DFT results

Crystal	Symmetry	Case	Theory	Remark	Result	measured
ordered Sn₀.₅Ge₀.₅S₂	P3m1, No. 156	-	r²SCAN+D3(BJ)	-	lattice constant a 3.535 Å; lattice constant c 11.82 Å	-
Ni₂CoFe₄(0001)	R3̄m, No. 166	thickness t = 5.7 Å	PBE	-	surface energy 2.08 J/m²	-
K2CaC2O6	C2/m	neutral K vacancy, 33-atom cell	r2SCAN	doubtful: the moment doesn't fit the electron count, so bands are partly filled on this k-mesh	calculated widest gap near the Fermi level 5.187 eV; calculated gap between filled and empty levels 0.000 eV	-
Ta₂O₅	Pbam, No. 55	substitutional zirconium on the tantalum site (Zr_Ta), 1 out of 8	r2SCAN	-	lattice constant a 5.877 Å; lattice constant b 12.17 Å; lattice constant c 3.674 Å; mean distance from the doped site to its 5 nearest neighbours 2.034 Å; change in volume per atom 8.554 %	-
ordered ZnS₀.₅Se₀.₅	P3m1, No. 156	neutral zinc monovacancy (V_Zn) (next to 3 S and 1 Se), referenced to the elemental phases, 36 atoms per supercell, biaxial ε∥ = +1% in (0001)	LDA	doubtful: it includes the strain energy of another functional's geometry	formation energy 3.79 eV	-
Cr₂CuS₄	I4₁/amd, No. 141	neutral chromium monovacancy (V_Cr), 28 atoms per supercell	PBE	-	density of states within about 0.4 eV of the Fermi level 0.480 states/eV per atom; spin polarisation near the Fermi level 68.69 %; net spin moment of the cell 14.51 μB; largest spin moment on one atom 2.451 μB	-
LiAgCl2	R3m	-	r²SCAN+rVV10	-	calculated widest gap near the Fermi level 2.705 eV; calculated gap between filled and empty levels 2.705 eV	-
rutile SnO₂(0 0 1)	-	thickness t = 9.7 Å	HSE06@PBE	-	ionization potential 7.88 eV	SnO2 (rutile, P42/mnm): ionisation energy = 8.5 eV